DFT results

Formula & Symmetry & Case & measured & Functional & Remark & Result \\
\hline
Sn & No. 206 & - & Sn (β-Sn, I41/amd): highest zone-centre phonon = 132.5 cm⁻¹ (Γ5 mode, neutron scattering) & LDA & without LO-TO splitting & maximum zone-center phonon frequency (no LO-TO splitting) 177 cm-1 \\
Nb$_2$Se$_6$Ta & No. 12 & +1.5% (001) biaxial strain & - & PBEsol & - & electronic density of states near the Fermi level (within about 0.2 eV) 0.471 states/eV per atom \\
AlGaO$_3$ & No. 161 & -2% (11-20) biaxial strain & AlGaO3 (alloy, R-3c): band gap = 6.45 eV (film, XPS energy-loss onset) & PBE+D3(BJ) & - & calculated smallest direct gap 4.261 eV \\
Mg2CdCaO4 & Cm & - & - & PBEsol & - & bulk elastic modulus 101 GPa \\
Ba4PbHf5O15 & P4/mmm & - & - & WC & - & calculated bandgap energy 3.27 eV \\
vacancy-ordered double perovskite Cl$_6$Rb$_2$Te & No. 225 & -3.6% (001) biaxial strain & - & PBE0@PBE & - & calculated smallest direct gap 4.293 eV \\
As$_2$O$_3$ & No. 164 & - & As2O3 (claudetite): refractive index = 1.92 (at 589 nm, anisotropic crystal) & PBE+D3(BJ)-ATM & - & min. optical phonon freq. at Γ (imag. as negative) -229.8 cm-1; ε$_∞$ (isotropic average) 10.99; directionally averaged long-wavelength refractive index 3.315 \\
F$_{12}$LiNaSb$_2$ & No. 166 & at the lattice parameters of NaLiAs$_2$F$_{12}$ & - & PBE & - & average nearest-neighbor distance 1.922 Å; mean Sb-site bond distance (CN = 6) 1.902 Å \\
AlLaO$_6$PbTi & No. 131 & -2% (001) biaxial strain & - & HSE06 & - & calculated bandgap energy 3.30 eV \\
ScSb3Se2Te4 & - & sheet, +1.2% uniaxial strain in its plane, at right angles to a shortest lattice vector & - & PET-OMAD-S+D3(BJ) (machine-learned potential) & - & strain energy per atom 0.608 meV per atom; σ$_{2D}$ (uniaxial, tensile positive) 0.567 N/m \\
3C-SiC & F-43m & +1% uniaxial strain along [110] & unstrained SiC (F-43m): volume = 10.35 Å³/atom (diffraction) & vdW-DF-cx & - & volume 10.6 Å³ per atom \\
InGaAs2 & P1 & - & - & PBE & - & volume 26.6 Å³ per atom \\